Formula; Space group; Case; expt.; Method; Remark; Result
La2 Zn17; R-3m, #166; -; formation enthalpy = -473.2 kJ/mol (powder, 298 K, solution calorimetry in liquid tin); MS2; doubtful: it includes the strain energy of another functional's geometry; E_f -0.3 eV atom⁻¹
L12 PdCu3; Pm-3m, #221; (111) in-plane biaxial strain of +2%, no out-of-plane cell relaxation; -; PBEsol; -; lowest Γ-point phonon frequency excluding acoustic modes (imaginary reported as negative) 135.3 cm^-1
Al3 C4 Hf2; P63/mmc, #194; under +1.8% shear between [0001] and [1-100]; -; r²SCAN; -; "electronic density of states near the Fermi level (within about 0.4 eV) 0.094 states/eV per atom; E_strain 2.120 meV atom⁻¹; shear stress 3.240 GPa"
Cd; R-3m, #166; -; -; r2SCAN+D3(BJ); -; electronic density of states near the Fermi level (within about 0.2 eV) 0.278 states/eV per atom
Nb1 Se8 W2 Zr1; P3m1, #156; -; -; PBE+D3(BJ); -; electronic density of states near the Fermi level (within about 0.4 eV) 0.343 states/eV per atom
Al3 Ni3 Ta1 Ti1; R3m, #160; -; -; PBE; -; electronic density of states near the Fermi level (within about 0.2 eV) 0.320 states/eV per atom
C2 Ge1 Si3; P3m1, #156; -; -; r²SCAN; doubtful: it includes the strain energy of another functional's geometry; E_f 0.2 eV atom⁻¹
Mo1 N2 V1; R-3m, #166; -; -; PBE; doubtful; "electronic density of states near the Fermi level (within about 0.2 eV) 0.827 states/eV per atom; ⟨vF⟩ 3.893 10⁵ m/s; isotropic shear modulus μ (Hill approximation) 99.56 GPa; Hill Young's modulus EH 270.8 GPa; elastic constant C11 462.9 GPa; elastic constant C12 201.4 GPa"
Al1 Ga2 Gd1 O6; R3, #146; -; -; HSE06; -; max. atomic spin moment ms 6.842 μB
Ga1 In2 Lu1 O6; R3, #146; -; -; PBEsol; doubtful: it includes the strain energy of another functional's geometry; E_f -2.2 eV atom⁻¹
Ge2 S3 Sn1; I4/mmm, #139; -; -; LDA; -; lowest Γ-point phonon frequency excluding acoustic modes (imaginary reported as negative) -109.5 cm^-1
Lu1 N5 Sc4; I4/m, #87; -; -; PBEsol; -; "mass density 6.126 g/cc; nearest-neighbor distance averaged over all atoms 2.221 angstrom; a 7.137 angstrom; c-axis lattice parameter 4.522 angstrom; mean distance between the lutetium site and the 6 closest atoms 2.283 angstrom"
Hf1 Mo2 N4 Zr1; Pmm2, #25; -; -; PBE; doubtful: it includes the strain energy of another functional's geometry; E_f -0.8 eV atom⁻¹
Ag1 Au1 Pd1 Sn1; P3m1, #156; -; -; PBE; -; electronic density of states near the Fermi level (within about 0.2 eV) 0.450 states/eV per atom
Na2ClBr; R-3m; -1% biaxial strain in the (10-10) plane; -; PBE; -; "c-axis lattice parameter 20.09 angstrom; mass density 2.703 g/cc; nearest-neighbor distance averaged over all atoms 2.884 angstrom; shortest Br–X distance (X in the first shell) 2.961 angstrom; maximum first-shell Br–neighbour separation r_max 2.975 angstrom; strain perpendicular to the (10-10) plane 0.755 %"
half-Heusler YPtSb; -; -; -; PBEsol; without LO-TO splitting; maximum zone-center phonon frequency (no LO-TO splitting) 185 cm^-1